First-principles data

HSE06 run on RbLaZnBr6 [P-31c] finished: calculated smallest valence-to-conduction band separation at the same k-point = 4.75 eV, calculated E_gap with SO coupling = 4.60 eV, calculated lowest direct bandgap including spin-orbit interaction = 4.60 eV
HSE06 run on trigonal Rb3As2Br9 [P-3m1] finished: calculated smallest valence-to-conduction band separation at the same k-point = 2.45 eV, calculated E_gap with SO coupling = 2.41 eV
HSE06 run on orthorhombic Rb3Pb2Br3Cl4 [Imm2] finished: calculated smallest valence-to-conduction band separation at the same k-point = 3.08 eV, calculated E_gap with SO coupling = 2.17 eV, calculated lowest direct bandgap including spin-orbit interaction = 2.18 eV
HSE06 run on KLiPuSe3 [Cmcm] finished: calculated smallest valence-to-conduction band separation at the same k-point = 1.30 eV
HSE06 run on Rb2NiRhF6 [I4/mmm] finished: calculated smallest valence-to-conduction band separation at the same k-point = 3.05 eV
HSE06 run on rhombohedral Na2Ni(CO3)2 [R-3] finished: calculated smallest valence-to-conduction band separation at the same k-point = 5.17 eV
HSE06 run on cubic Fr3CoH6 [Fm-3m] finished: calculated smallest valence-to-conduction band separation at the same k-point = 3.94 eV, calculated E_gap with SO coupling = 3.85 eV, calculated lowest direct bandgap including spin-orbit interaction = 3.87 eV
r2SCAN run on tetragonal Hf2Pd2GaSb [I-42d] finished: calculated smallest valence-to-conduction band separation at the same k-point = 0.53 eV, calculated E_gap with SO coupling = 0.53 eV
HSE06 run on tetragonal CaCo2O4 [I41/a] finished: calculated smallest valence-to-conduction band separation at the same k-point = 3.06 eV
HSE06 run on trigonal YH3 [P-3c1] finished: calculated smallest valence-to-conduction band separation at the same k-point = 0.37 eV, calculated E_gap with SO coupling = 0.37 eV, calculated lowest direct bandgap including spin-orbit interaction = 0.37 eV [expt.: optical gap 2.63 eV (hexagonal), band gap 2.6 eV (hexagonal)]
r²SCAN+rVV10 run on RbK2InI4 [P2/m] finished: calculated smallest valence-to-conduction band separation at the same k-point = 3.27 eV, calculated E_gap with SO coupling = 3.13 eV
HSE06 run on CdNiCl4 [C2/m] finished: calculated smallest valence-to-conduction band separation at the same k-point = 4.51 eV
HSE06 run on monoclinic Ta2O5 [C2] finished: calculated smallest valence-to-conduction band separation at the same k-point = 4.43 eV, calculated E_gap with SO coupling = 3.89 eV, calculated lowest direct bandgap including spin-orbit interaction = 4.40 eV [expt.: Ta2O5 (Amm2): band gap 4.0 eV (powder, diffuse reflectance); Ta2O5 (phase not stated): band gap 3.9 eV]
r²SCAN+U run on monoclinic CuMg(SeO4)2 [P21/c] finished: calculated smallest valence-to-conduction band separation at the same k-point = 2.56 eV
HSE06 run on monoclinic YCrO3 [C2/c] finished: calculated smallest valence-to-conduction band separation at the same k-point = 4.45 eV
HSE06 run on monoclinic BaHfGe2O7 [C2] finished: calculated smallest valence-to-conduction band separation at the same k-point = 5.56 eV, calculated E_gap with SO coupling = 5.49 eV, calculated lowest direct bandgap including spin-orbit interaction = 5.56 eV